Calculated properties

crystal & symmetry & system & method & remark & cell volume per atom [Å^3/atom] & lab value \\
\hline
KFe4F13 & I-4 & - & PBE+U & - & 12.0 & - \\
ruthenium tetraphosphide (RuP$_{4}$) & C222$_{1}$ & - & LDA & - & 15.0 & RuP4 (P-1): volume 15.44 Å³/atom (diffraction) \\
Y$_{2}$CuPSe$_{2}$ & I$\bar{4}$m2 & - & r²SCAN & - & 28.2 & - \\
Hf5Se9Te & P3m1 & -1% biaxial strain in the (0001) plane & r2SCAN+D3(BJ) & - & 25.2 & - \\
SrPd5Ga2 & Immm & - & PBEsol & - & 17.4 & - \\
cobalt arsenide sulfide (CoAsS) & P2$_{1}$3 & - & PBEsol & - & 13.9 & CoAsS (Pca21): volume 14.51 Å³/atom (diffraction) \\
beta-GaCo & - & under uniaxial strain of +1.2% in the [001] direction & r²SCAN & - & 11.5 & unstrained GaCo (Pm-3m): volume 11.92 Å³/atom (diffraction) \\
C$_{7}$H$_{7}$N$_{5}$O$_{2}$S & P$\bar{1}$ & external pressure of 3 GPa & rVV10 & - & 9.1 & C7H7N5O2S (P-1) at ambient pressure: volume 10.99 Å³/atom (296 K, diffraction) \\
Sc2GeO4 & Fd-3m & - & BEEF-vdW & - & 13.6 & - \\
ordered CdS$_{0.5}$Se$_{0.5}$ & P3m1 & - & PET-OMAD-S (machine-learned potential) & - & 26.4 & - \\
Li$_{2}$AgSc & Fm$\bar{3}$m & - & PBEsol & doubtful & 16.8 & - \\
RbKC2 & Pmm2 & - & r²SCAN & - & 26.4 & - \\